Computed values

According to r2SCAN, ZnSeO4 (space group I-4) has a density ρ of 3.45 g cm⁻³, an E_hull (compound itself excluded from the hull) of 27 meV/atom and a cohesive energy of the solid of 3.54 eV/atom.
According to r2SCAN+U ΔSCF, scaled to measurement, YAl(BO3)2 (space group R-3) has an estimated lowest 4f→5d absorption energy of Ce³⁺ of 3.82 eV.
According to HSE06, Ba3Zr2S7 (space group Pnma) has a calculated Eg (direct) of 1.58 eV. When Ba3Zr2S7 (P42/mnm) is measured, the band gap is 1.28 eV (single crystal, 295 K, photoluminescence peak).
According to r2SCAN+rVV10, monoclinic CsIn₂Sb₃ (space group Pm) (remark: with most of the surface rearranged) has a Wulff-averaged surface energy of 0.38 J m-2, a percentage area of the main crystallographic form in the equilibrium habit of 32 %, a flatness of the equilibrium crystal habit of 1.33, an equilibrium crystal shape (ECS) elongation of 1.06, an equilibrium morphology sphericity of 0.91 and a formation energy of a 5 nm nanoparticle of -0.193 eV/atom.
According to r2SCAN, a neutral O vacancy in GaSiAsO6 (space group P312) (O-rich) has an E_form of 4.35 eV.
According to r2SCAN, monoclinic GeO₄W (space group P2₁/c) has a density ρ of 6.67 g cm⁻³ and a cohesive energy of the solid of 5.81 eV/atom.
According to r2SCAN, trigonal Ba₆O₂₅Sr₄V₆ (space group P3) has a G of 30 GPa and a Young's modulus of elasticity of 77 GPa.
According to r2SCAN+U, orthorhombic O₂₄Ti₉W₂ (space group C222) has a bulk elastic modulus of 151 GPa.